Computed values

When Tl$_{2}$Sn$_{2}$S$_{3}$ (C2/c, #15) is calculated with r2SCAN+rVV10 shifted to the HSE06 gap, the static index of refraction (electronic only) is 3.22, the ion-clamped dielectric constant is 10.4, the 589 nm refractive index is 4.11, the static electronic birefringence is 0.238, the refractive-index anisotropy at 589 nm is 0.595 and the direct absorption edge (α = 1 μm⁻¹) is 1.40 eV.
When MnHfO$_{3}$ (R$\bar{3}$, #148) is calculated with r2SCAN+U shifted to the HSE06 gap, the static index of refraction (electronic only) is 2.01, the ion-clamped dielectric constant is 4.05, the 589 nm refractive index is 2.05, the static electronic birefringence is 0.069, the refractive-index anisotropy at 589 nm is 0.073 and the Abbe's number is 37.
When Rb2Sc2NpSe6 (C2/m) is calculated with r2SCAN+rVV10 shifted to the HSE06 gap, the static index of refraction (electronic only) is 2.34, the ion-clamped dielectric constant is 5.46, the 589 nm refractive index is 2.53, the static electronic birefringence is 0.233, the refractive-index anisotropy at 589 nm is 0.357 and the direct absorption edge (α = 1 μm⁻¹) is 2.59 eV.
When LuTiO$_{3}$Br (C2/m, #12) is calculated with r2SCAN shifted to the HSE06 gap, the static index of refraction (electronic only) is 2.10, the ion-clamped dielectric constant is 4.42, the 589 nm refractive index is 2.16, the static electronic birefringence is 0.078, the refractive-index anisotropy at 589 nm is 0.088 and the Abbe's number is 28.
We ran r2SCAN+U+rVV10 shifted to the HSE06 gap on KSr$_{2}$MnBr$_{8}$ (P2/m, #10) and found that its static index of refraction (electronic only) is 1.90, its ion-clamped dielectric constant is 3.61, its 589 nm refractive index is 1.91, its static electronic birefringence is 0.243, its refractive-index anisotropy at 589 nm is 0.331 and its direct absorption edge (α = 1 μm⁻¹) is 1.34 eV.
When C$_{7}$H$_{14}$N$_{4}$OS (P$\bar{1}$, #2) is calculated with r2SCAN+rVV10 shifted to the HSE06 gap, the static index of refraction (electronic only) is 1.81, the ion-clamped dielectric constant is 3.28, the 589 nm refractive index is 1.90, the static electronic birefringence is 0.570, the refractive-index anisotropy at 589 nm is 0.731 and the direct absorption edge (α = 1 μm⁻¹) is 3.68 eV.
We ran r2SCAN+rVV10 shifted to the HSE06 gap on RbNa$_{2}$Au$_{3}$As$_{2}$ (R$\bar{3}$m, #166) and found that its static index of refraction (electronic only) is 3.79, its ion-clamped dielectric constant is 14.3, its 589 nm refractive index is 3.77, its static electronic birefringence is 0.909, its refractive-index anisotropy at 589 nm is 0.503 and its direct absorption edge (α = 1 μm⁻¹) is 0.66 eV.
We ran r2SCAN shifted to the HSE06 gap on Rb$_{3}$Pr$_{2}$NdO$_{6}$ (C2/m, #12) and found that its static index of refraction (electronic only) is 1.86, its ion-clamped dielectric constant is 3.46, its 589 nm refractive index is 1.89, its static electronic birefringence is 0.084, its refractive-index anisotropy at 589 nm is 0.091 and its Abbe's number is 35.
When BaAg$_{2}$HfS$_{4}$ (I222, #23) is calculated with r2SCAN+rVV10 shifted to the HSE06 gap, the static index of refraction (electronic only) is 2.48, the ion-clamped dielectric constant is 6.13, the 589 nm refractive index is 2.71, the static electronic birefringence is 0.070, the refractive-index anisotropy at 589 nm is 0.096 and the direct absorption edge (α = 1 μm⁻¹) is 2.26 eV.
We ran r2SCAN+rVV10 shifted to the HSE06 gap on K$_{3}$PmCl$_{6}$ (P2$_{1}$/c, #14) and found that its static index of refraction (electronic only) is 1.62, its ion-clamped dielectric constant is 2.63, its 589 nm refractive index is 1.64, its static electronic birefringence is 0.006, its refractive-index anisotropy at 589 nm is 0.006 and its Abbe's number is 43.
We ran r2SCAN+rVV10 shifted to the HSE06 gap on C$_{20}$H$_{17}$NO$_{2}$ (P1, #1) and found that its static index of refraction (electronic only) is 1.89, its ion-clamped dielectric constant is 3.58, its 589 nm refractive index is 2.00, its static electronic birefringence is 0.549, its refractive-index anisotropy at 589 nm is 0.703 and its Abbe's number is 9.3.
When NpS2Cl2 (C2/m) is calculated with r2SCAN+rVV10 shifted to the HSE06 gap, the static index of refraction (electronic only) is 2.24, the ion-clamped dielectric constant is 5.02, the 589 nm refractive index is 2.60, the static electronic birefringence is 0.190, the refractive-index anisotropy at 589 nm is 0.568 and the direct absorption edge (α = 1 μm⁻¹) is 1.97 eV.
We ran r2SCAN+rVV10 shifted to the HSE06 gap on TlYGeBr$_{6}$ (P312, #149) and found that its static index of refraction (electronic only) is 2.07, its ion-clamped dielectric constant is 4.28, its 589 nm refractive index is 2.16, its static electronic birefringence is 0.031, its refractive-index anisotropy at 589 nm is 0.040 and its Abbe's number is 15.
When Mn$_{2}$As$_{2}$O$_{7}$ (C2/m, #12) is calculated with r2SCAN+U shifted to the HSE06 gap, the static index of refraction (electronic only) is 1.81, the ion-clamped dielectric constant is 3.26, the 589 nm refractive index is 1.84, the static electronic birefringence is 0.020, the refractive-index anisotropy at 589 nm is 0.021 and the Abbe's number is 37.
We ran r2SCAN shifted to the HSE06 gap on Sm$_{2}$TbYN$_{4}$ (P2/m, #10) and found that its static index of refraction (electronic only) is 3.27, its ion-clamped dielectric constant is 10.7, its 589 nm refractive index is 2.82, its static electronic birefringence is 0.014, its refractive-index anisotropy at 589 nm is 0.011 and its direct absorption edge (α = 1 μm⁻¹) is 0.98 eV.
We ran r2SCAN shifted to the HSE06 gap on Ga$_{7}$BN$_{8}$ (Cm, #8) and found that its static index of refraction (electronic only) is 2.23, its ion-clamped dielectric constant is 4.98, its 589 nm refractive index is 2.29, its static electronic birefringence is 0.024, its refractive-index anisotropy at 589 nm is 0.026 and its Abbe's number is 26.
When RuOBrCl (Imm2) is calculated with r2SCAN+rVV10 shifted to the HSE06 gap, the static index of refraction (electronic only) is 3.39, the ion-clamped dielectric constant is 11.5, the static electronic birefringence is 2.337, the refractive-index anisotropy at 589 nm is 12.37, the direct absorption edge (α = 1 μm⁻¹) is 1.98 eV and the calculated absorption onset relative to the band gap is 0.00 eV.
We ran r2SCAN+rVV10 shifted to the HSE06 gap on BaThAs$_{2}$ (R$\bar{3}$m, #166) and found that its static index of refraction (electronic only) is 3.43, its ion-clamped dielectric constant is 11.7, its 589 nm refractive index is 3.33, its static electronic birefringence is 0.189, its refractive-index anisotropy at 589 nm is 0.321 and its direct absorption edge (α = 1 μm⁻¹) is 0.96 eV.
When BiMg$_{2}$CrO$_{6}$ (Cmcm, #63) is calculated with r2SCAN+U shifted to the HSE06 gap, the static index of refraction (electronic only) is 1.98, the ion-clamped dielectric constant is 3.94, the 589 nm refractive index is 2.09, the static electronic birefringence is 0.080, the refractive-index anisotropy at 589 nm is 0.184 and the direct absorption edge (α = 1 μm⁻¹) is 2.12 eV.
We ran r2SCAN shifted to the HSE06 gap on CuO (P4$_{2}$/mmc, #131) and found that its static index of refraction (electronic only) is 2.52, its ion-clamped dielectric constant is 6.35, its 589 nm refractive index is 2.76, its static electronic birefringence is 0.327, its refractive-index anisotropy at 589 nm is 0.404 and its Abbe's number is 6.8. When CuO (C2/c) is measured, the refractive index is 2.634 (at 589 nm) and the electronic permittivity is 6.45 (polycrystal, ellipsometry). When CuO (tenorite, C2/c) is measured, the size of the birefringence is 0.54 (single crystal).
We ran r2SCAN+rVV10 shifted to the HSE06 gap on CsEu$_{2}$Cl$_{5}$ (I4/mcm, #140) and found that its static index of refraction (electronic only) is 1.75, its ion-clamped dielectric constant is 3.05, its 589 nm refractive index is 1.78, its static electronic birefringence is 0.054, its refractive-index anisotropy at 589 nm is 0.068 and its Abbe's number is 25.
When HgVAsO$_{6}$ (P312, #149) is calculated with r2SCAN shifted to the HSE06 gap, the static index of refraction (electronic only) is 2.42, the ion-clamped dielectric constant is 5.86, the 589 nm refractive index is 2.61, the static electronic birefringence is 0.104, the refractive-index anisotropy at 589 nm is 0.104 and the direct absorption edge (α = 1 μm⁻¹) is 2.76 eV.
When (NH3OH)2TiF6·2H2O (P21/c) is calculated with r2SCAN+U+rVV10 shifted to the HSE06 gap, the static index of refraction (electronic only) is 1.51, the ion-clamped dielectric constant is 2.29, the 589 nm refractive index is 1.52, the static electronic birefringence is 0.042, the refractive-index anisotropy at 589 nm is 0.042 and the Abbe's number is 63.
We ran r2SCAN+rVV10 shifted to the HSE06 gap on C$_{17}$H$_{38}$N$_{4}$O$_{3}$ (P1, #1) and found that its static index of refraction (electronic only) is 1.58, its ion-clamped dielectric constant is 2.50, its 589 nm refractive index is 1.59, its static electronic birefringence is 0.014, its refractive-index anisotropy at 589 nm is 0.016 and its Abbe's number is 60.
When Sr$_{2}$PuO$_{4}$ (Pbam, #55) is calculated with r2SCAN shifted to the HSE06 gap, the static index of refraction (electronic only) is 1.91, the ion-clamped dielectric constant is 3.66, the 589 nm refractive index is 1.95, the static electronic birefringence is 0.060, the refractive-index anisotropy at 589 nm is 0.068 and the Abbe's number is 35.
We ran r2SCAN+rVV10 shifted to the HSE06 gap on C$_{19}$H$_{20}$O (Cmc2$_{1}$, #36) and found that its static index of refraction (electronic only) is 1.76, its ion-clamped dielectric constant is 3.11, its 589 nm refractive index is 1.82, its static electronic birefringence is 0.201, its refractive-index anisotropy at 589 nm is 0.250 and its Abbe's number is 18.
When MgGeF$_{6}$ (R$\bar{3}$, #148) is calculated with r2SCAN shifted to the HSE06 gap, the static index of refraction (electronic only) is 1.40, the ion-clamped dielectric constant is 1.96, the 589 nm refractive index is 1.40, the static electronic birefringence is 0.001, the refractive-index anisotropy at 589 nm is 0.001 and the Abbe's number is 120.
We ran r2SCAN+U shifted to the HSE06 gap on Li2TiV2O6 (P-1) and found that its static index of refraction (electronic only) is 2.14, its ion-clamped dielectric constant is 4.60, its 589 nm refractive index is 2.26, its static electronic birefringence is 0.388, its refractive-index anisotropy at 589 nm is 0.545 and its direct absorption edge (α = 1 μm⁻¹) is 2.66 eV.
We ran r2SCAN+U+rVV10 shifted to the HSE06 gap on NiRh$_{2}$F$_{12}$ (P$\bar{1}$, #2) and found that its static index of refraction (electronic only) is 2.06, its ion-clamped dielectric constant is 4.26, its 589 nm refractive index is 2.09, its static electronic birefringence is 0.085, its refractive-index anisotropy at 589 nm is 0.656 and its direct absorption edge (α = 1 μm⁻¹) is 1.99 eV.
When BaZnSe$_{2}$ (P4$_{2}$/m, #84) is calculated with r2SCAN+rVV10 shifted to the HSE06 gap, the static index of refraction (electronic only) is 2.13, the ion-clamped dielectric constant is 4.55, the 589 nm refractive index is 2.24, the static electronic birefringence is 0.019, the refractive-index anisotropy at 589 nm is 0.022 and the Abbe's number is 13.
We ran r2SCAN+rVV10 shifted to the HSE06 gap on C$_{2}$H$_{7}$N$_{4}$O$_{5}$PZn (P2$_{1}$/c, #14) and found that its static index of refraction (electronic only) is 1.66, its ion-clamped dielectric constant is 2.77, its 589 nm refractive index is 1.68, its static electronic birefringence is 0.115, its refractive-index anisotropy at 589 nm is 0.119 and its Abbe's number is 53.
We ran r2SCAN+rVV10 shifted to the HSE06 gap on Cs$_{2}$CdNp$_{3}$S$_{8}$ (Cm, #8) and found that its static index of refraction (electronic only) is 2.16, its ion-clamped dielectric constant is 4.69, its 589 nm refractive index is 2.33, its static electronic birefringence is 0.232, its refractive-index anisotropy at 589 nm is 0.365 and its direct absorption edge (α = 1 μm⁻¹) is 2.38 eV.